Compound; Space group; System; Functional; Remark; Result; measured
HfTi2Fe3Rh3Ga3; Imm2; -; PET-OMat-S (machine-learned potential); without LO-TO splitting; maximum zone-center phonon frequency (no LO-TO splitting) 281 1/cm; -
NbWGe2Si2; C2/m, #12; at a pressure of 5 GPa; DFT (PBEsol); -; cell volume per atom 14.3 Å³ per atom; -
Ba2CoNaN; P4/mmm, #123; -; DFT (r2SCAN); -; "DOS near EF (about ±0.2 eV) 0.481 states/eV per atom; Voigt–Reuss–Hill shear modulus 23.48 GPa; Young's modulus E in the Hill approximation 59.77 GPa; C11 78.32 GPa; C12 8.03 GPa; C13 16.20 GPa"; -
Fe2Pt; P-3m1, #164; at a pressure of 5 GPa; DFT (PBEsol); -; cell volume per atom 12.6 Å³ per atom; -
Co2Cu4Al; C2/m, #12; -; GAM; -; "DOS near EF (about ±0.2 eV) 0.772 states/eV per atom; spin polarization near the Fermi level -57.55 %; largest atomic spin magnetic moment 1.504 μ_B"; -
PbSn2Se3; P2_1/m, #11; -; DFT (r2SCAN); doubtful: it includes the strain energy of another functional's geometry; E_form -0.42 eV per atom; -
Rh4CuAl5; P4/mmm, #123; biaxially strained by +1.2% in the (001) plane; DFT (PBEsol); -; cell volume per atom 13.3 Å³ per atom; -
ilmenite-type CaSnO3; -; -; DFT (PBEsol); -; electron effective mass m* 0.37 mₑ; -
Mo2Cr2C3; C2/m, #12; uniaxial strain ε = -1.5% along [010]; DFT (PBEsol); -; "DOS near EF (about ±0.2 eV) 0.642 states/eV per atom; E(ε) − E(0) 2.713 meV per atom; uniaxial stress σ (positive in tension) -5.667 GPa"; -
Mo2Pt2Se5Te3; P3m1, #156; -; r2SCAN+rVV10; doubtful: the average over energy may be far from the value at the Fermi level itself, and can even change the other way; DOS near EF (about ±0.4 eV) 0.425 states/eV per atom; -
Ag7Pb3; C2/m, #12; -; SevenNet-0 (machine-learned potential); -; frequency of the lowest Γ-point optical mode (negative values denote imaginary frequencies) 28.27 1/cm; -
TaSi; Cmmm, #65; -; LAK; -; cell volume per atom 15.9 Å³ per atom; -
SiSn; Pm-3m, #221; -; DFT (r2SCAN); -; "DOS near EF (about ±0.2 eV) 0.514 states/eV per atom; average Fermi velocity 14.12 10⁵ m/s; energy relative to the P3m1 phase 528.5 meV per atom"; -
La5CSe4; I4, #79; -; DFT (PBEsol); -; frequency of the lowest Γ-point optical mode (negative values denote imaginary frequencies) 72.55 1/cm; -
ScTe; P63/mmc; +2% biaxial strain in the (0001) plane; hybrid DFT (HSE06); -; computed bandgap energy 0.00 eV; -
SnGe2Br6; C2/m; -; rSCAN; -; computed Eg^dir 2.181 eV; -
FePt6Hg; P4/mmm; on the lattice of FePt6Zn; PBEsol+DMFT; -; "largest screened d-shell local moment in the paramagnetic phase 2.738 μ_B; max. instantaneous d moment 2.913 μ_B"; -
Cs2AgSbF6; Fm-3m, #225; -; PBE0; -; "threshold energy for strong absorption (10 per micrometer) 5.076 eV; reflectivity at 589 nm 6.333 %; n at 589 nm 1.673; extinction coefficient at 589 nm 0.000; n at 193 nm 1.805; extinction coefficient at 193 nm 0.763"; -
LiLuNiGe; F-43m, #216; -; DFT (PBEsol); -; "unit-cell edge length a 6.137 Å; density ρ 9.001 g/cm^3; mean NN distance 2.657 Å"; -
SrCaPt6In4; P6/mmm, #191; -; DFT (r2SCAN); doubtful; DOS near EF (about ±0.4 eV) 0.257 states/eV per atom; -
C34H28N4; C2/m, #12; -; r2SCAN+D3(BJ); -; cell volume per atom 9.7 Å³ per atom; volume 10.25 Å³/atom (296 K, diffraction)
SrNb2Se6; P-31m, #162; -; vdW-DF-cx; -; computed bandgap energy 0.36 eV; -
LuAlB2O6; R-3, #148; -; TASK; -; median energy of optical excitations 14.30 eV; -
Ni3Co3Ga2; Pmmm, #47; -; DFT (PBEsol); -; "polycrystalline longitudinal sound velocity 5.725 km/s; transverse wave speed cT in a polycrystalline solid 2.800 km/s; Debye temperature ΘD from the average sound velocity 420.5 K"; -